DFT results

PBEsol predicts that Na2ScBiSb (P4/nmm) (on the lattice of Na2NdBiSb) (remark: doubtful) has an average DOS within approximately ±0.2 eV of the Fermi level of 0.355 states/eV per atom.

PBEsol gives monoclinic SnSiO4 (Pc, No. 7) (under biaxial strain of -2% in the (001) plane) a cell volume per atom of 15 Å³ per atom.

PBE gives tetragonal elemental iron (I4/mmm, No. 139) (+2.4% (001) biaxial strain, out-of-plane dimension fixed) a calculated electronic band gap of 0.0 eV. In experiments on unstrained Fe (phase not stated), the band gap is 0 eV (a metal, no gap).

rSCAN predicts that orthorhombic SrAl2Se4 (Cccm, No. 66) has a cell volume per atom of 27 Å³ per atom.

PBEsol+U gives monoclinic Li2MnF5 (C2/c, No. 15) (+1% [010] uniaxial strain) (remark: not the ground state) a highest spin magnetic moment among all atomic sites of 3.695 μ_B.

PBE gives hexagonal NaLiBa2Bi2 (P-62m, No. 189) a unit-cell parameter a of 8.552 Å, a c of 10.25 Å, a ρ_calc of 5.543 g/cm³ and a mean nearest-neighbour distance of 3.354 Å.

LDA gives tetragonal manganese selenogallate (I-42m, No. 121) (under biaxial strain of -0.8% in the (001) plane) a highest spin magnetic moment among all atomic sites of 4.579 μ_B. Experiment gives unstrained MnGa2Se4 (I-4) an ordered moment of 4.8 μB (for Mn, neutron powder diffraction at 4.2 and 3 K).

PBE predicts that monoclinic Zr18Co5Sn4 (Pm, No. 6) has a highest spin magnetic moment among all atomic sites of 0.000 μ_B.

r2SCAN predicts that FeCo3PtNi3 (P-4m2) has a net magnetic moment μ of 1.4 μ_B/atom.

r2SCAN+rVV10 gives BiSbTe3 (C2/m) (remark: doubtful: it includes the strain energy of another functional's geometry) a heat of formation of -0.1 eV per atom.

LDA predicts that quartz (silicon dioxide) (P3221, No. 154) (at 4.5 gigapascals) has a lowest optical phonon frequency at Γ (imaginary shown as negative) of 144.9 cm⁻¹, a relative permittivity εr (electronic contribution, averaged over directions) of 2.672, a static refractive index n(0) averaged over directions of 1.635 and an extraordinary minus ordinary refractive index of 0.013. Experiment gives SiO2 (quartz, P3121) at ambient pressure a refractive index of 1.544 (at 589 nm, birefringent) and a size of the birefringence of 0.009 (approximate value). Experiment gives SiO2 (α-quartz, P3121) at ambient pressure an electronic permittivity of 2.4.

r2SCAN gives tetragonal SrPbHf2O6 (P4/mmm, No. 123) (remark: doubtful: it includes the strain energy of another functional's geometry) a heat of formation of -3.3 eV per atom.

PBE+D3(BJ) predicts that monoclinic Mo3ReS5Se3 (Pm, No. 6) has an average DOS within approximately ±0.4 eV of the Fermi level of 0.253 states/eV per atom.

PBEsol predicts that rhombohedral RuCoNi2Si8 (R3m, No. 160) (at 4 gigapascals) has an average DOS within approximately ±0.4 eV of the Fermi level of 0.264 states/eV per atom.

PBEsol predicts that Cu (Fm-3m) (+2% uniaxial strain along [111]) has a density of states at the Fermi energy of 0.302 states/eV per atom, an avg. Fermi velocity vF of 10.85 10⁵ m/s, a strain energy of 3.471 meV/atom and a stress along the uniaxial loading direction (positive for tension) of 4.597 GPa.

MACE-MPA-0 (machine-learned potential) predicts that CoAg (R-3m) (+0.75% uniaxial strain along [0001]) has a strain energy of 0.403 meV/atom and a stress along the uniaxial loading direction (positive for tension) of 1.199 GPa.

PBE gives orthorhombic Ge3SO6 (Cmcm, No. 63) (at 2 gigapascals) a calculated direct band gap of 2.744 eV.

r2SCAN predicts that cubic BiNi3F12 (Im-3m, No. 229) has a highest spin magnetic moment among all atomic sites of 1.880 μ_B.

PBEsol predicts that monoclinic Na2Sb2TeSe3 (Pm, No. 6) (under biaxial strain of -2% in the (001) plane) has a cell volume per atom of 26 Å³ per atom.

r2SCAN+D3(BJ) predicts that rock-salt magnesium selenide has a relative energy vs. the sphalerite-type polymorph of -32.74 meV/atom.

PET-OMat-S+D3(BJ) (machine-learned potential) gives trigonal In3GaSe2S2 (P3m1, No. 156) an elastic stiffness coefficient c44 of 8.58 GPa and a ν_VRH of 0.279.

PBE+D3(BJ) predicts that hexagonal Ga2TeS (P-6m2, No. 187) (under biaxial strain of +0.75% in the (0001) plane) has a cell volume per atom of 26 Å³ per atom.

PBEsol gives monoclinic MgZnW2O8 (P2, No. 3) (-0.5% [001] uniaxial strain) a distance from magnesium to the furthest atom in its first coordination sphere of 2.142 Å and an average transverse strain of 0.162 %.

r2SCAN gives La3Ag3Si2Ge (P-6) (-0.5% biaxial strain in the (0001) plane) (remark: doubtful) an average DOS within approximately ±0.2 eV of the Fermi level of 0.121 states/eV per atom.

r2SCAN predicts that rhombohedral AuGaOTe (R3m, No. 160) (at 2 gigapascals) has a calculated electronic band gap of 0.0 eV.

PBE+D3(BJ) gives trigonal HfTi4Se10 (P-3m1, No. 164) (under biaxial strain of -1.2% in the (0001) plane) an average DOS within approximately ±0.4 eV of the Fermi level of 0.303 states/eV per atom, a strain energy of 2.959 meV/atom and an average in-plane stress (tensile positive) of -1.657 GPa.

PBE predicts that aluminium arsenide (at 6 gigapascals) has a unit-cell parameter a of 5.589 Å, a ρ_calc of 3.876 g/cm³, a mean nearest-neighbour distance of 2.420 Å, a shortest center-to-vertex distance in the As coordination polyhedron of 2.420 Å, a distance from arsenic to the furthest atom in its first coordination sphere of 2.420 Å and a change in cell volume of -7.293 %. Measurements on AlAs (F-43m) at ambient pressure find a density of 3.73 g/cm³ (300 K). Measurements on AlAs (cubic, F-43m) at ambient pressure find a = 5.661 Å (300 K).

MACE-MPA-0 (machine-learned potential) gives Y2Sc3N5 (C2/m) (remark: without LO-TO splitting) a highest Γ-point phonon frequency of 608 cm⁻¹.

PBEsol gives tetragonal W2TeO9 (P4/mmm, No. 123) (under biaxial strain of +1% in the (001) plane) a cell volume per atom of 14 Å³ per atom.

PET-MAD-S 1.6 (machine-learned potential) predicts that cubic elemental silver (Im-3m, No. 229) has an energy relative to the P63/mmc phase of 32.91 meV/atom.

PBEsol gives tetragonal CoAgCu6 (P4/mmm, No. 123) a net magnetic moment μ of 0.1 μ_B/atom.

PBE+D3(BJ) gives trigonal In7GaTeSe7 (P3m1, No. 156) (applied [11-20]–[0001] shear of +1.8%) a mean nearest-neighbour distance of 2.662 Å, a shortest center-to-vertex distance in the Ga coordination polyhedron of 2.559 Å and a distance from gallium to the furthest atom in its first coordination sphere of 2.630 Å.